{"compound": "Rb2AgAuH6", "space_group": "I4/mmm", "system": "(100) surface, 8.7 Å film", "method": "WC", "ionization potential [eV]": 4.82}
{"compound": "Ta2Mo3S5Se5", "space_group": "Cm, monoclinic", "system": "freestanding sheet, 1-layer slab", "method": "rev-vdW-DF2", "density of states within about 0.2 eV of the Fermi energy [states/eV per atom]": 0.416}
{"compound": "Mg2CeSi2", "space_group": "P4/mmm", "experiment": "volume = 20.83 Å³/atom (diffraction)", "method": "DFT-r2SCAN", "remark": "doubtful", "average volume per atom [Å³ per atom]": 20.9}
{"compound": "Hf2CN4(11-20) surface", "space_group": "P-3m1, trigonal", "system": "film thickness 8.8 Å", "method": "DFT-HSE06", "theoretical smallest direct gap [eV]": 3.112}
{"compound": "Hf2N2Se", "space_group": "Immm, orthorhombic", "method": "HISS", "theoretical largest spacing between adjacent energy levels near the Fermi level [eV]": 3.496, "theoretical HOMO-LUMO gap [eV]": 3.496}
{"compound": "Lu3ScNb4Si4", "space_group": "I4mm", "method": "DFT-r2SCAN", "average volume per atom [Å³ per atom]": 19.4}
{"compound": "Ta2NbAl2", "space_group": "P4/mbm, tetragonal", "method": "DFT-r2SCAN", "formation energy [eV per atom]": -0.27}
{"compound": "Nb2CuC MAX phase", "method": "DFT-PBEsol", "density of states within about 0.4 eV of the Fermi energy [states/eV per atom]": 0.669}
{"compound": "CaPt4Ge2", "space_group": "P42/mnm, tetragonal", "system": "Pt(Ge)^0, 28-site supercell, all Δμ = 0 relative to the elemental phases", "method": "DFT-PBEsol", "formation energy E_f [eV]": 1.43}
{"compound": "NiPt", "system": "(001) surface slab, ~8 Å thick, outermost Ni replaced by Fe", "method": "DFT-HSE06", "theoretical VBM–CBM gap [eV]": 0.00}
{"compound": "In2GaAs3(110) surface", "space_group": "C2221, orthorhombic", "system": "film thickness 11.3 Å", "method": "DFT-PBEsol", "ionization potential [eV]": 4.68}
{"compound": "CsRbCaCl4", "system": "(100) surface slab, ~8 Å thick, outermost Ca replaced by Sr", "method": "DFT-r2SCAN", "ionization potential [eV]": 6.37}
{"compound": "Cd3HgZn2S6", "space_group": "P3m1, trigonal", "system": "Al(Cd) (site 1 of 3), site fraction 1/12", "method": "DFT-HSE06", "remark": "doubtful: it includes the strain energy of another functional's geometry", "substitution energy [eV]": 0.09}
{"compound": "Na2In2SiS6", "space_group": "Cc", "system": "neutral S interstitial, 44-atom cell, from the pure elements", "method": "r2SCAN+D3(BJ)", "remark": "doubtful: it includes the strain energy of another functional's geometry", "formation energy E_f [eV]": 0.76}
{"compound": "HfPdSi", "space_group": "Pnma, orthorhombic", "system": "W(Hf), W doping level: 12.5%", "method": "vdW-DF2", "theoretical HOMO-LUMO gap [eV]": 0.000}
{"compound": "Hf3Co2Ga4", "space_group": "P-6, hexagonal", "method": "DFT-PBEsol", "compression modulus [GPa]": 153}
{"compound": "Mg3S2Se", "space_group": "Cc, monoclinic", "system": "Se(Mg)^0 (site 1 of 3), 48-site supercell, all Δμ = 0 relative to the elemental phases", "method": "WC", "remark": "doubtful: it includes the strain energy of another functional's geometry", "formation energy E_f [eV]": 4.49}
{"compound": "Y2NiZn", "space_group": "Fm-3m", "system": "(110) surface, 12.1 Å film", "method": "DFT-PBEsol", "density of states within about 0.2 eV of the Fermi energy [states/eV per atom]": 0.692}
{"compound": "filled β-Mn-type Mo3Ni2N", "system": "C(i)^0, 24-site supercell, all Δμ = 0 relative to the elemental phases", "method": "DFT-PBEsol", "formation energy E_f [eV]": 1.97}
{"compound": "CrPd4", "system": "(001) surface slab, ~8 Å thick, outermost Cr replaced by Ta", "method": "DFT-r2SCAN", "density of states within about 0.2 eV of the Fermi energy [states/eV per atom]": 0.687, "spin polarization near the Fermi level [%]": -2.42, "largest atomic spin magnetic moment [μ_B]": 3.634}
{"compound": "Ga4AlP3Sb2(010) surface", "space_group": "Cm, monoclinic", "system": "film thickness 8.1 Å", "method": "DFT (LDA)", "ionization potential [eV]": 5.17}
{"compound": "orthorhombic LaInO3", "system": "Y(In), site fraction 1/8", "method": "LMBJ", "theoretical largest spacing between adjacent energy levels near the Fermi level [eV]": 4.732, "theoretical HOMO-LUMO gap [eV]": 4.732}
{"compound": "VRh8", "space_group": "I4/mmm, tetragonal", "method": "optB86b-vdW", "density of states within about 0.2 eV of the Fermi energy [states/eV per atom]": 1.111}
{"compound": "ordered AlP0.75As0.25(11-20) surface", "space_group": "P3m1, trigonal", "system": "film thickness 5.8 Å", "method": "DFT (LDA)", "theoretical VBM–CBM gap [eV]": 1.17}